First-principles data

* tetragonal CoMnNi₆ [P4/mmm], (001) biaxial strain, ε = +0.8%: DFT-PBEsol cell volume per atom 10.7 A^3/atom
* orthorhombic SSeTi₂ [Pmm2]: DFT-PBE cell volume per atom 16.2 A^3/atom
* tetragonal CuPd₃ [I4/mmm]: MACE-MPA-0 (machine-learned potential) cell volume per atom 14.7 A^3/atom
* tetragonal As₂Mg₄Se [P4/mmm]: DFT-PBEsol cell volume per atom 22.6 A^3/atom
* monoclinic AsClO₄Y₄ [P2/m], uniaxial strain ∥ [010]: -1%: DFT (LDA) cell volume per atom 16.2 A^3/atom
* A15 Cr₃Pt, initially P42/mmc: DFT-r2SCAN cell volume per atom 12.4 A^3/atom [lab value: volume = 13.08 Å³/atom (diffraction)]
* monoclinic As₃Nb₂P₅W₂ [Cm]: DFT-PBEsol cell volume per atom 15.9 A^3/atom
* cubic HfMgO₆PbTi [F4̄3m]: PBEsol+U cell volume per atom 12.6 A^3/atom
* monoclinic Ge₂N₈SiSn₃ [Pm]: DFT-r2SCAN cell volume per atom 14.1 A^3/atom
* awaruite (FeNi₃): DFT-PBEsol cell volume per atom 10.6 A^3/atom [lab value: volume = 11.14 Å³/atom (diffraction)]
* orthorhombic MnSiZr [Pnma], spin-unpolarized: DFT-PBEsol cell volume per atom 14.8 A^3/atom
* HfSnSe4 [P-4m2]: DFT-PBEsol cell volume per atom 24.3 A^3/atom
* orthorhombic GeO [Cmc2₁]: rev-vdW-DF2 cell volume per atom 15.1 A^3/atom
* trigonal Al₂GaIn₃Sb₆ [P3m1], (112̄0) biaxial strain, ε = -1.5%: PET-OMat-S (machine-learned potential) cell volume per atom 32.6 A^3/atom
* GaIn4N5 [R3m]: DFT-PBE cell volume per atom 15.2 A^3/atom
* trigonal As₂HgO₆ [P3̄1m], (0001) biaxial strain, ε = +2.25%: DFT-PBEsol cell volume per atom 11.9 A^3/atom [lab value: unstrained As2HgO6 (P-31m): volume = 11.28 Å³/atom (293 K, diffraction)]